DFT results

Ag$_2$Ba$_2$S$_2$Se (C2/m, monoclinic), ε$_{biax}$ = +3% in the (001) plane | DSH | calculated VBM–CBM gap 2.54 eV
InNa$_3$I$_2$Cl$_4$ (P$\bar{1}$, triclinic), +3% (001) biaxial strain, out-of-plane dimension fixed | DD-r2SCANH | calculated VBM–CBM gap 4.66 eV
AlBP$_2$ (P$\bar{4}$m2, tetragonal) | TASK | calculated VBM–CBM gap 1.25 eV
KAuO$_2$ (potassium aurate) (Cmcm, orthorhombic), ε$_{biax}$ = -1.5% in the (001) plane | DFT-HSE06 | calculated VBM–CBM gap 3.22 eV
beta-yttrium disilicate, ε$_{biax}$ = -1% in the (001) plane | DFT-PBEsol | calculated VBM–CBM gap 4.93 eV
SnPbSSe (R3m, rhombohedral), +1.6% strain along [1$\bar{1}$00], no Poisson relaxation | DFT-HSE06 | calculated VBM–CBM gap 0.42 eV
Mg$_5$S$_3$SeTe (Imm2, orthorhombic) | CAM-B3LYP | calculated VBM–CBM gap 5.29 eV
I8Br3Cl (P1) | HSE06+D3(BJ) | calculated VBM–CBM gap 2.04 eV
PbCoRuO$_6$ (P312, trigonal), under an applied pressure of 6 GPa | DFT-HSE06 (remark: doubtful) | calculated VBM–CBM gap 1.16 eV
MoTiS$_3$Se (Cm, monoclinic), constrained to the TiZrS$_3$Se lattice | DFT-r2SCAN | calculated VBM–CBM gap 0.00 eV
InCd$_2$LiTe$_4$ (I$\bar{4}$2m, tetragonal) | DD-r2SCANH | calculated VBM–CBM gap 2.28 eV
PtTa (P4/nmm, tetragonal), ε$_{biax}$ = +3% in the (100) plane | DFT-HSE06 | calculated VBM–CBM gap 0.00 eV; vs lab value: unstrained PtTa (phase not stated): band gap = 0 eV (a metal, no gap)
ZnAl$_2$Te$_4$ (zinc aluminum telluride) (P$\bar{4}$2m, tetragonal) | B3LYP | calculated VBM–CBM gap 2.70 eV
Ti$_2$NbC$_2$ (R$\bar{3}$m, rhombohedral) | DFT-HSE06 | calculated VBM–CBM gap 0.00 eV
NbTaSrCaBa$_2$O$_9$ (P3m1, trigonal) | AM05 | calculated VBM–CBM gap 3.11 eV
SnNb$_2$S$_3$Se$_3$ (P3m1, trigonal) | DFT-r2SCAN | calculated VBM–CBM gap 0.00 eV
SrBi2O4 (R-3m), +4.5% uniaxial strain along [11-20] | PBEsol+D3(BJ) | calculated VBM–CBM gap 2.03 eV
monoclinic wolframite-type copper tungstate (P2/c, monoclinic), ε$_{biax}$ = +1% in the (010) plane | DFT-PBEsol (remark: not the ground state) | calculated VBM–CBM gap 0.00 eV; vs lab value: unstrained CuWO4 (triclinic, wolframite-related, P-1): band gap = 2.3 eV (300 K, optical absorption)
AlIn$_2$P$_2$As (P3m1, trigonal), +1% (0001) biaxial strain, out-of-plane dimension fixed | RS-DDH | calculated VBM–CBM gap 1.45 eV
VZnAgSO$_3$ (P1, triclinic) | DFT-HSE06 | calculated VBM–CBM gap 2.52 eV
MgCeSn (I4/mmm), +3% biaxial strain in the (100) plane | LDA+SOC | calculated VBM–CBM gap 0.00 eV
MgO (magnesium oxide) (Fm$\bar{3}$m, cubic), ε$_{biax}$ = +1.2% in the (110) plane | DFT-HSE06 | calculated VBM–CBM gap 6.33 eV; vs lab value: unstrained MgO (rock salt, Fm-3m): band gap = 7.7 eV
PtPdCr$_6$N$_2$ (Fm$\bar{3}$m, cubic), +2.25% shear deformation between [001] and [110] | DFT-HSE06 | calculated VBM–CBM gap 0.00 eV
ZrMg$_2$O$_4$ (Pbam, orthorhombic) | SCAN0 | calculated VBM–CBM gap 6.68 eV